ThPt2B2C (#139) by r²SCAN → heat of formation -0.71 eV atom⁻¹
BaBr2·2H2O (#129) by r²SCAN → heat of formation -1.52 eV atom⁻¹; vs experimental value: BaH4(BrO)2 (C2/c): formation enthalpy = -1366 kJ/mol (table of standard values taken from Lange's Handbook)
Pb3Sn (Pm-3m) by r²SCAN+rVV10 → heat of formation 0.06 eV atom⁻¹
RbBaPt4 (#216) by r²SCAN+rVV10 → heat of formation -0.55 eV atom⁻¹
Pb5Bi3Te10 (#164) by r²SCAN → heat of formation -0.36 eV atom⁻¹
ThNi (#141) by GGA-PBE → heat of formation -0.41 eV atom⁻¹
LuBiO2Cl2 (P21/m) by r²SCAN+D4 → heat of formation -2.45 eV atom⁻¹
ThGe2O6 (#162) by r²SCAN → heat of formation -2.61 eV atom⁻¹
ThS2 (#186) by r²SCAN+D4 → heat of formation -2.16 eV atom⁻¹; vs experimental value: ThS2 (Pnma): formation enthalpy = -626.3 kJ/mol (298 K)
MgSc2S4 thiospinel by r²SCAN → heat of formation -2.06 eV atom⁻¹
MgTeF6 (#148) by r²SCAN → heat of formation -2.73 eV atom⁻¹
orthorhombic CaZrO3 (#62) by r²SCAN+rVV10 → heat of formation -3.65 eV atom⁻¹; vs experimental value: formation enthalpy = -1765.2 kJ/mol (298 K)
HfBrCl (#164) by HSE06+D3 → heat of formation -1.54 eV atom⁻¹
TlCuSc2Se4 (#160) by r²SCAN → heat of formation -1.36 eV atom⁻¹
KLiO (#129) by HSE06+D3 → heat of formation -1.63 eV atom⁻¹
LuAgPb (#189) by r²SCAN → heat of formation -0.36 eV atom⁻¹